- Hf3ZrO8 [C2/m], neutral O vacancy (site 1 of 3), 36-atom cell, from the pure elements: MACE-MPA-0 (machine-learned potential) formation enthalpy 5.67 eV
- ordered K₀.₅Na₀.₅C [Pnma, orthorhombic]: r²SCAN+D3(BJ)-ATM V/N 18.8 Å3/atom
- Be₇FeCu₈ [Fd3̄m, cubic], dopants far apart: PBEsol (remark: doubtful) pairwise interaction energy ΔE_int (positive = repulsive) 0.213 eV
- InAlS2 [Ima2]: mBEEF electron effective mass m* 0.38 m_e
- Ta₅Nb₂MoC₈ [C2/m, monoclinic], Bi substitutional on Ta (site 1 of 4), 1-in-10 replacement: LDA (remark: doubtful: it includes the strain energy of another functional's geometry) substitution energy E_sub 7.83 eV
- K₂ScRuO₆ [Fm3̄m, cubic], Ca substitutional on Sc, 1-in-4 replacement: OFR2 (remark: doubtful: it includes the strain energy of another functional's geometry) substitution energy E_sub 3.39 eV
- Rh₂NiAl(110) [Fm3̄m, cubic], 6.2 Å slab: HISS E_vac − E_F 4.66 eV
- Y₄PtIn₃, slab model of the (110) surface, thickness t ≈ 10 Å (ordered-cell indices): HSE06 theoretical E_gap 0.00 eV
- InN [F-43m], Pd substituting for In, 1 in 16: r²SCAN total magnetization of the cell 2.926 μB, maximum site-projected spin moment 1.185 μB
- Ti3Mo2Si3 [Amm2]: r²SCAN DOS near E_F (about ±0.4 eV) 0.690 states/eV per atom
- Cs2SbOF5 [I4mm], Rb substituting for Cs, 1 in 8: rev-vdW-DF2 (remark: doubtful: the result may have an error that comes from the set-up or the analysis) theoretical largest gap near E_F 2.946 eV
- Zn2GeO4 [R-3]: r²SCAN+D3(BJ) static ε_r 8.0; vs expt.: static permittivity 7.02 (polycrystal, infrared dispersion analysis)
- Mg3IrAu2 [P4/mmm], (101) surface, 15.0 Å film: v2-sregTM DOS near E_F (about ±0.2 eV) 0.388 states/eV per atom
- SrCa₃Pt [Pm3̄m, cubic], neutral Sr-on-Ca antisite, supercell size: 40 atoms, reference: pure elements: HSE06 (remark: doubtful: it includes the strain energy of another functional's geometry) formation enthalpy 0.17 eV
- Fe₇Ir [I4/mmm, tetragonal]: r²SCAN ΔH_f -0.09 eV per atom
- HfZrVS₆ [R3, rhombohedral], neutral Hf self-interstitial, supercell size: 36 atoms, reference: pure elements: r²SCAN+D3(BJ) (remark: doubtful: the run may have ended in a false, metastable or unconverged electronic or spin state) formation enthalpy -5.53 eV
- ThSi₂ [P6/mmm, hexagonal]: GAM DOS near E_F (about ±0.2 eV) 0.491 states/eV per atom, avg. Fermi velocity v_F 6.373 10⁵ m/s
- ordered BiSbSe₀.₅Te₂.₅ [C2/m, monoclinic], neutral vacancy on the Bi sublattice, supercell size: 30 atoms, reference: pure elements: HSE06+D3(BJ) (remark: doubtful: it includes the strain energy of another functional's geometry) formation enthalpy 3.44 eV
- AgLiCdSiSe₃S [P1, triclinic]: HSE06 ΔH_mix relative to AgLiCdSiS₄ (I4̄) and AgLiCdSiSe₄ (I4̄) 2.134 meV/atom
- Hf2SSe3 [Pmn21], sheet, 2 layers: rVV10 electron effective mass m* 0.35 m_e
- SrMg4AgZn2 [R-3m], Cd substituting for Ag, 1 in 4: HSE06 DOS near E_F (about ±0.4 eV) 0.359 states/eV per atom
- Ni₂VP₃ [Pmc2₁, orthorhombic]: PBEsol+DMFT theoretical E_gap 0.00 eV
- La₂MnPt₄Si₃ [P4̄m2, tetragonal]: PBEsol+DMFT (remark: not the ground state) largest screened d-shell local moment in the paramagnetic phase 3.680 μB, largest instantaneous d-electron local moment 3.812 μB
- ordered Sn₀.₅Ge₀.₅S₀.₅Se₁.₅ [P3m1, trigonal], Sb substitutional on Ge (next to 6 Se), 1-in-6 replacement: r²SCAN+rVV10 theoretical gap between the highest occupied and lowest unoccupied levels 0.000 eV